crystal; space group; case; experimental value; functional; volume per atom [Å^3/atom]
CuIn; R-3m, No. 166; -; -; GGA-PBEsol; 17.3
ScAl3B2N6; P3m1, No. 156; P = 4 GPa; -; SevenNet-l3i5 (machine-learned potential); 9.5
monoclinic ZrO2; P21/c; -3% biaxial strain in the (001) plane; unstrained ZrO2 (P21/c): volume = 11.88 Å³/atom (diffraction); rigid-ion Morse (force field); 11.5
CuPt-ordered Ga2PAs; R3m; +0.75% biaxial strain in the (11-20) plane; -; GGA-PBE; 22.9